{"formula": "NiGa2S4", "sg": "C2/m", "case": "+0.5% uniaxial strain along [010]", "xc": "LDA", "highest spin magnetic moment among all atomic sites [μ_B]": 0.831}
{"formula": "VCr2Re9B4", "sg": "Amm2", "xc": "PBE", "highest spin magnetic moment among all atomic sites [μ_B]": 0.000}
{"formula": "rhombohedral BiFeO3", "sg": "R3c", "case": "+3.6% biaxial strain in the (0001) plane", "xc": "PBE", "highest spin magnetic moment among all atomic sites [μ_B]": 3.675, "experiment": "unstrained BiFeO3 (rhombohedrally distorted perovskite, R3c): ordered moment 4.11 μB (single crystal, for Fe)"}
{"formula": "Cs2CuF6", "sg": "Fm-3m", "case": "(001)-plane biaxial strain: -1.5%", "xc": "rSCAN", "highest spin magnetic moment among all atomic sites [μ_B]": 0.553}
{"formula": "CeRuPO", "sg": "P4/nmm", "case": "at a pressure of 10 GPa", "xc": "PBEsol", "highest spin magnetic moment among all atomic sites [μ_B]": 0.190}
{"formula": "LiCoF4", "sg": "P21/c", "case": "-1% uniaxial strain along [100]", "xc": "PBE0", "remark": "not the ground state", "highest spin magnetic moment among all atomic sites [μ_B]": 3.171, "experiment": "LiCoF4 (P21/c): ordered moment 3.62 μB (for Co, at 2 K, by neutron diffraction, on a powder)"}
{"formula": "ramsdellite MnO2", "case": "(001)-plane biaxial strain: -3%", "xc": "PBE+U", "highest spin magnetic moment among all atomic sites [μ_B]": 2.825, "experiment": "unstrained MnO2 (P42/mnm): ordered moment 2.34 μB (for Mn)"}
{"formula": "La2TiGaO6", "sg": "P4/mmm", "case": "at a pressure of 20 GPa", "xc": "HSE06", "highest spin magnetic moment among all atomic sites [μ_B]": 0.420}
{"formula": "SrMnGe2O7", "sg": "Cmcm", "xc": "PBE+U", "highest spin magnetic moment among all atomic sites [μ_B]": 2.750}
{"formula": "GdMn2Co9Ni", "sg": "Imm2", "xc": "PBE+U", "highest spin magnetic moment among all atomic sites [μ_B]": 7.030}
{"formula": "Sr2TiMnO6", "sg": "P4/mmm", "case": "(001)-plane biaxial strain: -1.6%", "xc": "PBE", "remark": "not the ground state", "highest spin magnetic moment among all atomic sites [μ_B]": 2.593, "energy relative to the unstrained structure [meV/atom]": 6.966, "⟨σ∥⟩ (tension positive) [GPa]": -5.843}
{"formula": "CoO", "sg": "R3m", "case": "-3% biaxial strain in the (0001) plane, other dimensions held", "xc": "PBEsol", "remark": "doubtful: the cells may differ in a second way, such as a distortion that only some of them made, so their differences needn't come from the stated change", "highest spin magnetic moment among all atomic sites [μ_B]": 1.824, "experiment": "unstrained CoO (rock salt, Fm-3m): ordered moment 3.8 μB (for Co)"}
{"formula": "Mn2FeNiP2", "sg": "Pmc21", "xc": "PBE", "highest spin magnetic moment among all atomic sites [μ_B]": 2.770}
{"formula": "Li3Mn3AgO6", "sg": "P1", "xc": "PBE+U", "highest spin magnetic moment among all atomic sites [μ_B]": 4.540}
{"formula": "rutile NiF2", "xc": "PBEsol", "highest spin magnetic moment among all atomic sites [μ_B]": 1.614, "experiment": "ordered moment 2 μB (tetragonal, for Ni, 23 K)"}
{"formula": "CoCO3", "sg": "R-3c", "case": "-1.5% uniaxial strain along [0001]", "xc": "PBEsol", "highest spin magnetic moment among all atomic sites [μ_B]": 2.497}
{"formula": "GdIr3Ga7", "sg": "R-3c", "xc": "PBE+U", "highest spin magnetic moment among all atomic sites [μ_B]": 6.910}
{"formula": "ilmenite-type MnNiO3", "case": "uniaxial strain ε = +3% along [1-100]", "xc": "PW91", "remark": "not the ground state", "highest spin magnetic moment among all atomic sites [μ_B]": 2.921, "experiment": "unstrained MnNiO3 (R-3): ordered moment 2.2 μB (for Mn, neutron diffraction)"}
{"formula": "NaTi2V6O13", "sg": "P1", "xc": "r2SCAN", "highest spin magnetic moment among all atomic sites [μ_B]": 2.140}
{"formula": "Fe4O3F5", "sg": "Amm2", "xc": "PBEsol", "highest spin magnetic moment among all atomic sites [μ_B]": 3.734}
{"formula": "layered perovskite K2NiF4", "xc": "PBEsol", "remark": "not the ground state", "highest spin magnetic moment among all atomic sites [μ_B]": 1.698, "experiment": "ordered moment 2 μB (K2NiF4 type, for Ni)"}
{"formula": "MnTe", "sg": "Fm-3m", "xc": "HSEsol", "remark": "not the ground state", "highest spin magnetic moment among all atomic sites [μ_B]": 4.454, "experiment": "MnTe (NiAs type, P63/mmc): ordered moment 5 μB (for Mn)"}
{"formula": "NiAs-type MnSe", "sg": "P63/mmc", "case": "+2% biaxial strain in the (0001) plane", "xc": "PBEsol", "highest spin magnetic moment among all atomic sites [μ_B]": 3.878, "energy relative to the unstrained structure [meV/atom]": 4.277, "⟨σ∥⟩ (tension positive) [GPa]": 1.964}
{"formula": "dwornikite (H2NiSO5)", "case": "uniaxial strain ε = +1% along [001]", "xc": "PBE", "highest spin magnetic moment among all atomic sites [μ_B]": 1.638, "energy relative to the unstrained structure [meV/atom]": 0.187, "σ (uniaxial, tension positive) [GPa]": 0.898}